1. Fe1 Lu1 Si1 [Pnma], on the lattice of ScFeSi: MS2 density of states within about 0.4 eV of the Fermi level 0.872 states/eV per atom
2. Ni3 Pt1 Y4 [I4/mmm]: mBEEF density of states within about 0.4 eV of the Fermi level 0.638 states/eV per atom
3. Co1 Ge1 Ta1 [P-43m]: HLE17 density of states within about 0.4 eV of the Fermi level 0.777 states/eV per atom
4. Fe1 Pt5 [Cmmm], spins alternating (010) planes: N12 density of states within about 0.4 eV of the Fermi level 1.120 states/eV per atom, largest spin moment on one atom 3.057 μB
5. Ba3Fe2PbO9 [P-3m1]: r2SCAN density of states within about 0.4 eV of the Fermi level 0.127 states/eV per atom, spin polarisation near the Fermi level 59.35 %, largest spin moment on one atom 3.451 μB
6. Mo3 Se8 Ta1 [P-6m2], -0.8% biaxial strain in the (0001) plane: GFN1-xTB (tight binding) (remark: doubtful: it relaxed to a cell whose proportions differ from the given one's by over 8%) density of states within about 0.4 eV of the Fermi level 0.340 states/eV per atom, energy relative to the unstrained cell 1.205 meV/atom, mean in-plane stress, positive in tension -1.301 GPa
7. Al3 Hf5 [I4/mcm]: r2SCAN density of states within about 0.4 eV of the Fermi level 0.945 states/eV per atom
8. Cd7 Pd3 [Im-3m], on the lattice of Pd3Ga7: PBEsol (remark: doubtful) density of states within about 0.4 eV of the Fermi level 0.326 states/eV per atom
9. Cu1 Ir3 Zn4 [Pmmm]: PBEsol (remark: doubtful: it relaxed to a cell whose proportions differ from the given one's by over 8%) density of states within about 0.4 eV of the Fermi level 0.429 states/eV per atom, energy relative to the I4/mmm order -5.066 meV/atom
10. Pd1 Pt3 Se8 [R-3], +1.6% biaxial strain in the (0001) plane: HSE06 density of states within about 0.4 eV of the Fermi level 0.436 states/eV per atom, energy relative to the unstrained cell 4.503 meV/atom, mean in-plane stress, positive in tension 2.219 GPa
11. Ca1 O6 Se1 Ti1 [P-31m]: vdW-DF (remark: doubtful: a missing or small moment may come from starting with too little spin, or none) density of states within about 0.4 eV of the Fermi level 0.634 states/eV per atom, largest spin moment on one atom 0.000 μB
12. Hf1 Pb3 S10 V1 [P3m1]: rev-vdW-DF2 density of states within about 0.4 eV of the Fermi level 0.467 states/eV per atom, largest spin moment on one atom 0.000 μB
13. Bi1 In1 [P2/m], P2/m order with 50% unlike pairs: LDA density of states within about 0.4 eV of the Fermi level 0.480 states/eV per atom
14. Hf1 N3 Ti2 [P21/m]: HSEsol density of states within about 0.4 eV of the Fermi level 0.288 states/eV per atom
15. USb2 [P4/nmm], +1.5% uniaxial strain along [100]: MS1 (remark: doubtful: the cells may be in different spin or electronic states, so their differences needn't come from the stated change) density of states within about 0.4 eV of the Fermi level 1.364 states/eV per atom, largest spin moment on one atom 1.983 μB, energy relative to the unstrained cell -13.70 meV/atom, uniaxial stress, positive in tension -0.837 GPa [expt.: unstrained USb2 (P4/nmm): ordered moment 1.9 μB (single crystal, for U, elastic neutron scattering)]
16. Al7 Hg2 Y3 [R-3m]: vdW-DF2 density of states within about 0.4 eV of the Fermi level 0.403 states/eV per atom
17. Fe2 Mn2 Ni6 Pd1 Pt5 [Fmm2]: r2SCAN density of states within about 0.4 eV of the Fermi level 0.519 states/eV per atom, spin polarisation near the Fermi level -32.29 %, largest spin moment on one atom 3.965 μB
18. ZrTiVN4 [Cmc21]: HISS density of states within about 0.4 eV of the Fermi level 0.080 states/eV per atom
19. Mn2Ga2S5 [P-3m1], no spin: r2SCAN+rVV10 density of states within about 0.4 eV of the Fermi level 0.442 states/eV per atom, energy relative to the ferromagnetic start 2139 meV per Mn atom
20. MnCoNi14 [Amm2], -1.2% uniaxial strain along [010]: PBEsol density of states within about 0.4 eV of the Fermi level 1.455 states/eV per atom, spin polarisation near the Fermi level -49.55 %, largest spin moment on one atom 2.907 μB, energy relative to the unstrained cell 1.453 meV/atom, uniaxial stress, positive in tension -3.846 GPa
21. VWS3Se [P3m1]: r2SCAN+D3(BJ)-ATM density of states within about 0.4 eV of the Fermi level 0.188 states/eV per atom, spin polarisation near the Fermi level -42.45 %, largest spin moment on one atom 0.972 μB
22. S1 Sc6 Si1 Te4 [C2/m]: PBEsol density of states within about 0.4 eV of the Fermi level 0.527 states/eV per atom, shear modulus (Hill average) 41.65 GPa, Young's modulus (Hill average) 104.8 GPa, Poisson's ratio (Hill average) 0.257, longitudinal speed of sound in a polycrystal 4.966 km/s, transverse speed of sound in a polycrystal 2.839 km/s
23. Ag2 Cu1 Sn1 Te4 [C2]: LDA density of states within about 0.4 eV of the Fermi level 0.477 states/eV per atom
24. Pd2AuTl [P42/mmc], at 6 GPa: r2SCAN density of states within about 0.4 eV of the Fermi level 0.336 states/eV per atom
25. Cu1 Fe6 Ni7 [P4/mmm], at 1.5 GPa: PBEsol density of states within about 0.4 eV of the Fermi level 0.889 states/eV per atom, spin polarisation near the Fermi level -21.23 %, largest spin moment on one atom 2.479 μB
26. As2 Ni1 O9 Sr3 [P-3m1]: r2SCAN+SOC density of states within about 0.4 eV of the Fermi level 0.256 states/eV per atom, largest spin moment on one atom 1.688 μB, largest orbital moment on one atom, in size 0.090 μB
27. ordered Hf0.5Ti1.5Ge [P-3m1]: r2SCAN (remark: doubtful: the average over energy may be far from the value at the Fermi level itself, and can even change the other way) density of states within about 0.4 eV of the Fermi level 0.626 states/eV per atom
28. Co2 Nb1 [P63/mmc], -3% biaxial strain in the (10-10) plane: r2SCAN density of states within about 0.4 eV of the Fermi level 1.147 states/eV per atom, spin polarisation near the Fermi level -16.26 %, largest spin moment on one atom 1.804 μB
29. Zr3Ni4Si3Ge [Imm2], -1% biaxial strain in the (001) plane: PBEsol density of states within about 0.4 eV of the Fermi level 0.404 states/eV per atom, energy relative to the unstrained cell 3.373 meV/atom, mean in-plane stress, positive in tension -3.758 GPa
30. Co2AlSi [Fm-3m], spins alternating (110) planes: HSEsol density of states within about 0.4 eV of the Fermi level 0.323 states/eV per atom, largest spin moment on one atom 0.485 μB, energy relative to the ferromagnetic start 208.4 meV per Co atom
31. As2 Br1 Ca4 H1 [R3m], R3m order with 30% unlike pairs: LDA density of states within about 0.4 eV of the Fermi level 0.367 states/eV per atom
32. Hf2IrPdSi2 [Pmc21]: r2SCAN density of states within about 0.4 eV of the Fermi level 0.478 states/eV per atom, energy relative to the P21/c order 13.30 meV/atom